Simulation summary

When Zr3TaN (zirconium tantalum nitride) in Pm-3m is calculated with PET-OMAD-S (machine-learned potential), the frequency of the lowest Γ-point optical mode (negative values denote imaginary frequencies) is 114.0 cm⁻¹.

We ran Stillinger-Weber (force field) on HgSSeZn in P63mc and found that its bulk elastic modulus is 71 GPa.

In the lab, unstrained MoNiO4 (C2/m) shows an ordered moment of 1.45 μB (for Ni, 1.5 K, neutron powder diffraction). We ran PBEsol on wolframite-type MoNiO4 (-1% biaxial strain in the (010) plane) (remark: not the ground state) and found that its maximum spin magnetic moment on a single atom is 1.470 μB, its strain energy is 1.840 meV/atom and its average in-plane stress (tensile positive) is -2.891 GPa.

When SnPbTi2O6 (tin lead titanium oxide) in I4mm is calculated with SCAN, the average volume per atom is 13.2 Å3/atom.

When BIn4Sb5 in Imm2 (+0.5% biaxial strain in the (001) plane) is calculated with r2SCAN, the mean density of states in a window of roughly ±0.2 eV centred on E_F is 0.034 states/eV per atom, the strain energy is 0.365 meV/atom and the average in-plane stress (tensile positive) is 0.369 GPa.

We ran r2SCAN on Ba6Bi3Br2I in C2/m and found that its calculated electronic band gap is 1.14 eV.

When ordered In0.75Ga0.25Se in R3m (-1.5% biaxial strain in the (0001) plane) is calculated with rVV10, the strain energy is 3.094 meV/atom and the average in-plane stress (tensile positive) is -1.148 GPa.

When MnPt4 in I4/m is calculated with r2SCAN (remark: not the ground state), the density is 18.27 g cm⁻³, the average nearest-neighbor distance is 2.747 Å, the unit-cell parameter a is 6.195 Å, the cell parameter along the c axis is 3.956 Å and the Mn-site bond length averaged over the 12 nearest neighbours is 2.777 Å.

We ran PBEsol on RbCsPdC2 (rubidium cesium palladium carbide) in P3m1 (remark: without LO-TO splitting) and found that its highest optical phonon frequency at Γ is 1842 cm⁻¹.

We ran r2SCAN+rVV10 on BrTeTl3 in C2/m and found that its average volume per atom is 35.4 Å3/atom.

We ran HSE06 on CaCs2MgSe6Y2 in Amm2 and found that its calculated electronic band gap is 3.16 eV.

When the V-Nb-Rh compound VNbRh6 in P4/mmm is calculated with r2SCAN, the average volume per atom is 14.0 Å3/atom.